| Formula | Space group | Functional | Remark | net magnetization [μ_B/atom] | lab value |
|---|---|---|---|---|---|
| V8Ru | I4/mmm | r2SCAN meta-GGA | - | 0.00 | - |
| CuZr2Ge4 | Cmcm | r²SCAN+rVV10 | - | 0.00 | - |
| ZnN2H4Te | P1 | r²SCAN+rVV10 | - | 0.00 | - |
| Co5Ni4 | I4/mmm | r2SCAN meta-GGA | - | 1.31 | - |
| MnGaGe | P4/nmm | r2SCAN meta-GGA | - | 0.00 | saturation moment per atom = 0.5533 μB (4.2 K, saturation magnetization) |
| Sc5Si6 | Cmcm | r2SCAN meta-GGA | - | 0.00 | - |
| Sn4Mg4La3 | Immm | DFT (PBEsol) | - | 0.00 | - |
| RhLiNa2H4 | Cmcm | r2SCAN meta-GGA | - | 0.00 | - |
| Zn2Ti3O | P4132 | r²SCAN+rVV10 | the magnetic order is undecided | 0.24 | - |
| Ga5Bi3O12 | Ia-3d | r2SCAN meta-GGA | - | 0.00 | - |
| CaLu2O4 | Pnma | r²SCAN+rVV10 | - | 0.00 | - |
| Y5Si4 | Cmce | r2SCAN meta-GGA | the magnetic order is undecided | 0.06 | - |
| Zn3Ca2Ge | P-6m2 | r²SCAN+rVV10 | - | 0.00 | - |
| HfZnN2 | P3m1 | r2SCAN meta-GGA | - | 0.00 | - |
| Ba4Cu | R-3m | optB86b-vdW | - | 0.00 | - |
| Sc2MgTe4 | R-3m | r²SCAN+rVV10 | - | 0.00 | - |
| TaGe | Cmcm | r2SCAN meta-GGA | - | 0.00 | - |
| PtZr7O16 | P1 | r2SCAN meta-GGA | - | 0.00 | - |
| Ga3AuY2 | P3m1 | r2SCAN meta-GGA | - | 0.00 | - |
| TmV3O9 | C2/c | r²SCAN+U | 4f moments left out | 0.00 | - |
| lanthanum monogermanide (LaGe) | Pnma | r²SCAN+rVV10 | the magnetic order is undecided | 0.00 | - |
| GdSeF | P4/nmm | r2SCAN meta-GGA | - | 0.00 | - |
| ErLiTe2 | P-421m | r²SCAN+rVV10 | 4f moments left out | 0.00 | - |
| Rb4Mg3F10 | I4/mmm | r2SCAN meta-GGA | - | 0.00 | - |
| NaCl-type neodymium monotelluride | - | r²SCAN+rVV10 | 4f moments left out | 0.00 | - |
| half-Heusler BiNiGd | - | r2SCAN meta-GGA | - | 0.00 | - |
| A15 PtTi3 | - | r²SCAN+rVV10 | the magnetic order is undecided | 0.12 | - |
| TiTeS | P3m1 | r²SCAN+rVV10 | - | 0.00 | - |
| SnNa2Se3 | P21/c | r²SCAN+rVV10 | - | 0.00 | - |
| sodium thiocarbonate (Na2CS3) | C2/c | HSE06 hybrid DFT | - | 0.00 | - |
| Dy2O2(CO3) | Cmcm | r2SCAN meta-GGA | 4f moments left out | 0.00 | - |
| Zn32Ta15VO72 | P3 | r2SCAN meta-GGA | - | 0.00 | - |